Computed values

Na7O(O2)(PO4) (P213) by DFT-r2SCAN => calculated band gap E_g 2.47 eV
tetragonal SnTiPbO₆ (P4₂nm) by r2SCAN+rVV10 => net magnetization 0.00 μ_B/atom
YSbSi2As8Te6 (P-1) by DFT-r2SCAN => net magnetization 0.00 μ_B/atom
YPaO4 (I41/amd) by DFT-r2SCAN => mass density 8.26 g/cm3, signed distance to the hull of all other phases (positive above) -156 meV per atom, cohesive energy per atom 7.64 eV atom⁻¹
La5RhTe4 (C2/m) by r2SCAN+rVV10 => B_0 56 GPa
monoclinic In₂Y₄Se₇ (P2₁/m) by DFT-HSE06 => calculated band gap E_g 1.11 eV
monoclinic Ru₄TeSe₇ (Pm) by r2SCAN+rVV10 => net magnetization 0.00 μ_B/atom
hexagonal ZrGe₂ (zirconium digermanide) (P6₂22) by DFT-HSE06 => mass density 7.30 g/cm3, signed distance to the hull of all other phases (positive above) 104 meV per atom
(101̄2)-oriented hexagonal IrRu surface (P6̄m2) by DFT-r2SCAN => surface energy σ 3.17 J/m²
triclinic Cu₃BiLa₂Sr₂KO₁₀ (P1̄) by DFT-r2SCAN => B_0 71 GPa
monoclinic HgCaRb₂F₆ (P2₁/m) by DFT-r2SCAN => shear modulus μ 15 GPa, Young modulus 41 GPa
triclinic Sr₃NaSiS₃ (P1̄) by DFT-r2SCAN => mass density 3.17 g/cm3, signed distance to the hull of all other phases (positive above) 37 meV per atom, cohesive energy per atom 4.33 eV atom⁻¹
triclinic K₁₅Ga₇Al₈O₂₈NH₂F₃ (P1) by derived from HSE06, and from the study of self-trapping (r2SCAN, with the carrier's self-interaction removed), with any spin-orbit correction => calculated bandgap with any SOC correction, minus the depth of the hole polaron level 2.12 eV
monoclinic GaCsTe₂ (C2/c) by DFT-r2SCAN => mass density 4.52 g/cm3, cohesive energy per atom 2.90 eV atom⁻¹
Sr5(AsO4)3F (P63/m) by DFT-r2SCAN => cell volume per atom 15.3 A^3/atom; vs lab value: volume 15.22 Å³/atom (294 K, diffraction)
orthorhombic antiperovskite Sr₃SiO by DFT-HSE06 => calculated lowest direct bandgap 0.70 eV; vs lab value: band gap 0.84 eV (powder, diffuse reflectance)